Calculated properties

Task: estimate the PBE+D3(BJ) result for Cs2AuBiBr6 (space group P4/mmm) (at 4 GPa).
Answer: computed band gap Eg 0.0 eV

Task: estimate the revPBE result for R8 Si (remark: doubtful: it includes the strain energy of another functional's geometry).
Answer: total energy per atom referenced to the hexagonal diamond (lonsdaleite) phase 161.6 meV/atom

Task: estimate the DFT-PBE result for MgSiN2 (space group R3m).
Answer: lowest optical phonon frequency at Γ (imaginary shown as negative) 203.8 cm-1

Task: estimate the DFT-PBE result for tetragonal VLaO4 (+2% (100) biaxial strain).
Answer: mean atomic volume 16 A^3/atom
When unstrained VLaO4 (P21/c) is measured, the volume is 13.91 Å³/atom (diffraction).

Task: estimate the HSE03 result for Cu2ZnSnSe4 (space group I-42m).
Answer: computed band gap Eg 0.4 eV
In experiments on Cu2ZnSnSe4 (kesterite), the band gap is 1.0 eV (direct).

Q: What does DFT (LDA) give for Hf2LaKO6 (space group I-42m) (remark: doubtful: it includes the strain energy of another functional's geometry)?
A: The ΔEf is -3.6 eV atom⁻¹.

Q: What does PET-OMat-S (machine-learned potential) give for GaInAs2 (space group P3m1)?
A: The ΔEf is -0.3 eV atom⁻¹.

Q: What does DFT-PBE give for Cu3Au-type Cu3Pt?
A: The Hill-averaged Poisson ratio is 0.351, the polycrystalline longitudinal sound velocity is 4.430 km/s, the transverse elastic wave velocity in the polycrystal is 2.121 km/s and the Debye temperature from elastic constants is 302.3 K.

Task: estimate the MACE-MPA-0+D3(BJ) (machine-learned potential) result for InNa3F6 (space group Fm-3m) (external pressure of 10 GPa).
Answer: lowest optical phonon frequency at Γ (imaginary shown as negative) -185.9 cm-1

Task: estimate the r²SCAN+D3(BJ) result for W4S3Te5 (space group Pm).
Answer: mean atomic volume 24 A^3/atom

Task: estimate the DFT-PBE result for a 2D sheet of Al2NCl (in-plane strain: +0.75%, biaxial).
Answer: ionisation energy 5.4 eV

Q: What does DFT-PBE give for HgZnS2 (space group P3m1) (+1% biaxial strain in the (10-10) plane, other dimensions held)?
A: The computed band gap Eg is 0.5 eV.

Task: estimate the HSE06@PBE result for a 2D sheet of WSe2.
Answer: computed band gap Eg 2.2 eV

Q: What does DFT-PBEsol give for Ga2B3P5 (space group Imm2) ([001] axis strained uniaxially by -2.4%)?
A: The conduction-band effective mass is 0.29 m₀.

Q: What does DFT-PBE give for NiCo8Nb2Ta (space group Pmm2)?
A: The mean atomic volume is 12 A^3/atom.

Q: What does DFT-PBE give for VTaN2 (space group P3m1)?
A: The near-Fermi-level density of states (DOS, window half-width ≈ 0.2 eV) is 0.465 states/eV per atom.

Q: What does GLLB-SC give for ScBiSe2Te (space group R3m)?
A: The directionally averaged hole effective mass (harmonic mean) is 0.716 m₀.

Task: estimate the DFT (r2SCAN) result for Fe2Ta (space group Fd-3m).
Answer: near-Fermi-level density of states (DOS, window half-width ≈ 0.2 eV) 0.983 states/eV per atom, spin polarisation of the electronic states near the Fermi level 35.50 % and maximum site-projected spin moment 2.331 Bohr magnetons

Task: estimate the DFT-PBEsol result for CdS (space group P63mc) ([0001] axis strained uniaxially by -0.75%).
Answer: mean lateral strain ε_lat 0.238 %

Q: What does DFT-PBE give for InBPSb (space group R3m)?
A: The bulk modulus K is 69 GPa.

Q: What does DFT (r2SCAN) give for AlTaO4 (space group Cmmm) (at 9 GPa)?
A: The lowest optical phonon frequency at Γ (imaginary shown as negative) is 122.4 cm-1.

Q: What does DFT (r2SCAN) give for ZnPtSeTe (space group P4/mmm) ([110] axis strained uniaxially by +1.2%)?
A: The mean lateral strain ε_lat is -0.247 %.

Q: What does DFT-PBEsol give for VTaSe5 (space group I4mm) (external pressure of 6 GPa)?
A: The mean atomic volume is 22 A^3/atom.

Task: estimate the DFT-PBEsol result for NiPt2Pd (space group Pmmm).
Answer: near-Fermi-level density of states (DOS, window half-width ≈ 0.2 eV) 1.644 states/eV per atom, mean magnitude of the group velocity on the Fermi surface 2.604 10⁵ m/s, spin polarisation of the electronic states near the Fermi level -39.59 % and maximum site-projected spin moment 0.829 Bohr magnetons

Q: What does LAK give for ScInYN3 (space group P-3m1) (+1.5% biaxial strain in the (0001) plane)?
A: The conduction-band effective mass is 0.46 m₀.

Task: estimate the DFT-PBE result for RuHfSr2O6 (space group P4/mbm).
Answer: ΔEf -2.6 eV atom⁻¹

Q: What does DFT-PBE give for V3CrO6 (space group R3m)?
A: The near-Fermi-level density of states (DOS, window half-width ≈ 0.2 eV) is 0.454 states/eV per atom.

Q: What does DFT-PBEsol give for Ag3Ga5 (space group Amm2) (on the lattice of Ag3Al5)?
A: The mean NN distance is 2.774 Å and the average of the 12 shortest interatomic distances from the Ga site is 2.849 Å.

Task: estimate the DFT-PBE result for antiperovskite AlMn3C (space group Pm-3m) (at the lattice parameters of Mn3ZnC).
Answer: net spin moment 0.9 Bohr magnetons per atom
In the lab, unstrained AlMn3C (cubic perovskite, Pm-3m) shows a saturation moment per atom of 0.75 μB.

Task: estimate the DFT-PBEsol result for BiSrSbO6 (space group P312).
Answer: a-axis lattice constant 5.445 Å, c-axis lattice parameter 5.357 Å, crystal density 6.209 g/cm3, mean NN distance 2.083 Å, minimum first-shell distance around Bi 2.118 Å and largest Bi–ligand distance in the first coordination shell 2.118 Å

Task: estimate the HSE03 result for a 2D sheet of Ge2PBr (in-plane strain: -2%, biaxial).
Answer: computed band gap Eg 1.3 eV

Task: estimate the GFN1-xTB (tight binding) result for SnSi3CGe3 (space group Cm) (+2.4% [001] uniaxial strain, lateral dimensions fixed).
Answer: strain energy 5.255 meV/atom and longitudinal stress in uniaxial tension (+) or compression (−) 3.334 GPa